Calculated properties

Li2GeO3 (Cmc2_1) | HSE06 | computed band gap: 5.7 eV [measured: optical gap = 6.0 eV]
Na4GeTe4 (P-42_1c) | HSE06 | computed band gap: 1.3 eV
Cu2FeInSe4 (I-42m) | HSE06 | computed band gap: 1.1 eV
Sr2EuBiO6 (P21/c) | HSE06 | computed band gap: 3.4 eV
In2Se3 (P2_1/c) | HSE06 | computed band gap: 1.5 eV [measured: In2Se3 (α): band gap = 1.2 eV]
Mg4W3O14 (C2/c) | r2SCAN+U | computed band gap: 1.5 eV
HfTeO5 (P-1) | an optimally tuned hybrid with spin-orbit coupling | computed band gap: 5.1 eV
CdAl2GeAs4 (I-42m) | G0W0 with spin-orbit coupling | computed band gap: 1.8 eV
AgHfF7 (P21) | HSE06 | computed band gap: 2.4 eV
GeSb6Te (Pm) | HSE06 | computed band gap: 0.0 eV
BaMnO2 (P3_121) | r2SCANh | computed band gap: 2.3 eV
La2O2(CN2) (Cmce) | DD-r2SCANH with spin-orbit coupling | computed band gap: 5.7 eV
Na5WSbSe8 (Fdd2) | HSE06 | computed band gap: 2.2 eV
Cd30SiSe32 (P-43m) | HSE06 | computed band gap: 1.4 eV
BaZrP2 (P4/nmm) | r²SCAN | computed band gap: 0.0 eV
Sc3Ru2ZnN (Fd-3m) | r²SCAN | computed band gap: 0.0 eV
Mg2Al6B2C5 (R-3c) | r²SCAN | computed band gap: 0.9 eV
Sc2Mo3O12 (Pbcn) | an optimally tuned hybrid with spin-orbit coupling | computed band gap: 6.2 eV
Cs3BS3 (R-3c) | r2SCAN0 | computed band gap: 4.0 eV
Zr2GeAsS4 (P-3m1), non-spin-polarized | HSE06 | computed band gap: 0.7 eV
Ba2AuI3 (P2_1/m) | r2SCANh | computed band gap: 2.3 eV
Sr4SiP4 (P-43n) | HSE06 | computed band gap: 2.0 eV
Y12O12(CN2)4TeSe (P2/m) | r²SCAN | computed band gap: 1.7 eV
K12OS5 (P-62m) | HSE06 | computed band gap: 3.1 eV